{"compound": "GaAlPSb", "space_group": "R3m", "method": "rSCAN", "conduction-band effective mass [m_e]": 0.31}
{"compound": "K", "space_group": "Fm-3m", "experiment": "K (Im-3m): volume = 75.62 Å³/atom (diffraction)", "method": "r2SCAN+D4", "volume per atom [Å3/atom]": 75.7}
{"compound": "Ge2N2O (010)", "space_group": "Cmc2_1", "system": "11.7-Å-thick slab", "method": "HSE06@PBE", "ionization energy [eV]": 7.51}
{"compound": "Cs4AgAu3O4", "space_group": "Fmm2", "method": "PBE+D3(BJ)", "volume per atom [Å3/atom]": 26.9}
{"compound": "Te2GeO6", "space_group": "P21/c", "system": "(010) surface, 10.3 Å film", "method": "r²SCAN", "conduction band minimum below the vacuum level [eV]": 4.11}
{"compound": "ordered Ge0.5Si2.5N4", "space_group": "Pm", "system": "O_N (site 1 of 8), 1 out of 24", "method": "SevenNet-0+D3(BJ) (machine-learned potential)", "substitution energy [eV]": -1.57}
{"compound": "MgSnN2 (magnesium tin nitride)", "space_group": "R3m", "system": "(11-20) facet, 5.1-Å-thick slab", "method": "PBE+D3(BJ)", "conduction band minimum below the vacuum level [eV]": 4.74}
{"compound": "β-MoSi2", "space_group": "P6222", "system": "P substituting for Si, 5.56% P", "method": "r²SCAN", "lattice parameter a [angstrom]": 4.588, "lattice constant c [angstrom]": 6.589, "average distance from the dopant site to its 10 nearest neighbors [angstrom]": 2.617, "change in average atomic volume [%]": 0.136}
{"compound": "IrSbTe", "space_group": "Pca2_1", "method": "r²SCAN", "remark": "doubtful: it includes the strain energy of another functional's geometry", "enthalpy of formation [eV per atom]": -0.50}
{"compound": "gamma-TaNO (001)", "system": "6.4-Å-thick slab", "experiment": "bulk TaNO (C2/m): smallest direct gap = 2.59 eV (powder, optical)", "method": "GGA-PBE", "calculated smallest direct gap [eV]": 2.069}
{"compound": "bcc wolfram", "system": "neutral v_W, simulation box of 32 atoms", "method": "GGA-PBE", "density of electronic states g(E) within roughly 0.4 eV on either side of the Fermi level [states/eV per atom]": 0.480}
{"compound": "AlB2N2P", "space_group": "Imm2", "system": "neutral P vacancy, 30-atom cell", "method": "GGA-PBEsol", "largest host-atom relaxation distance [angstrom]": 0.463}
{"compound": "LiAg (10-10)", "space_group": "P6_3/mmc", "system": "5.1-Å-thick slab", "method": "PW91", "specific surface energy [J/m²]": 0.76}
{"compound": "TiTaGe2Si2 (100)", "space_group": "C2", "system": "4.3-Å-thick slab", "method": "GGA-PBEsol", "work function Φ [eV]": 4.40}
{"compound": "ordered Hf0.125Ti0.875Si", "space_group": "Pm", "system": "Zr_Ti (site 7 of 7), 1 out of 14", "method": "r²SCAN", "lattice parameter a [angstrom]": 5.049, "b lattice parameter [angstrom]": 3.660, "lattice constant c [angstrom]": 13.20, "average distance from the dopant site to its 7 nearest neighbors [angstrom]": 2.693, "change in average atomic volume [%]": 1.338}
{"compound": "ordered NiGe0.5Si0.5", "space_group": "Pmc2_1", "system": "Co_Si, 12.5% Co doping", "method": "GGA-PBE", "lattice parameter a [angstrom]": 3.314, "b lattice parameter [angstrom]": 5.819, "lattice constant c [angstrom]": 5.370, "average distance from the dopant site to its 8 nearest neighbors [angstrom]": 2.543, "change in average atomic volume [%]": -0.226}